Simulation summary

In experiments on SiO2 (P3221), the volume is 12.56 Å³/atom (diffraction).
Q: What does DFT-PBEsol give for alpha-quartz SiO2 (space group No. 154)?
A: The V/N is 12.9 A^3/atom.

Q: What does DFT-PBEsol give for Ni3Sb4 (space group No. 12)?
A: The V/N is 18.2 A^3/atom.

Task: estimate the SevenNet-l3i5 (machine-learned potential) result for Ni8As6BiSb (space group No. 42).
Answer: V/N 15.6 A^3/atom

Task: estimate the PET-OMAD-S (machine-learned potential) result for AlIn4P5 (space group No. 44).
Answer: V/N 24.3 A^3/atom

Q: What does DFT-PBE give for Na3S2O (space group No. 143)?
A: The V/N is 19.9 A^3/atom.

Q: What does SevenNet-0 (machine-learned potential) give for GaAlAsP (space group I212121)?
A: The V/N is 22.2 A^3/atom.

Task: estimate the DFT-PBE result for InScGaYN4 (space group No. 25).
Answer: V/N 12.3 A^3/atom

Task: estimate the PBE+D3(BJ) result for alpha-GaGeTe.
Answer: V/N 27.6 A^3/atom

Task: estimate the DFT-r2SCAN result for PbSn3Ge4Si4 (space group No. 8).
Answer: V/N 25.9 A^3/atom

Measurements on Pd (Fm-3m) find a volume of 14.75 Å³/atom (diffraction).
Task: estimate the DFT-PBEsol result for hcp Pd (space group P63/mmc).
Answer: V/N 14.6 A^3/atom

Q: What does PET-OMat-S (machine-learned potential) give for ZnMg2O3 (space group No. 71)?
A: The V/N is 9.8 A^3/atom.

Q: What does Stillinger-Weber (force field) give for Cd4SeS2Te (space group No. 6)?
A: The V/N is 27.7 A^3/atom.

Q: What does PET-OMAD-S (machine-learned potential) give for Pd4Se (space group No. 114)?
A: The V/N is 15.4 A^3/atom.

Task: estimate the DFT-PBE result for La3Se2S (space group No. 71).
Answer: V/N 27.4 A^3/atom

Measurements on AlCu (C2/m) find a volume of 14.03 Å³/atom (diffraction).
Q: What does DFT (LDA) give for AlCu (space group R-3m)?
A: The V/N is 12.9 A^3/atom.

As measured, ZnS (16-layer polytype, P63mc) has a volume of 19.78 Å³/atom (diffraction).
Task: estimate the DFT (LDA) result for 9R-ZnS.
Answer: V/N 18.7 A^3/atom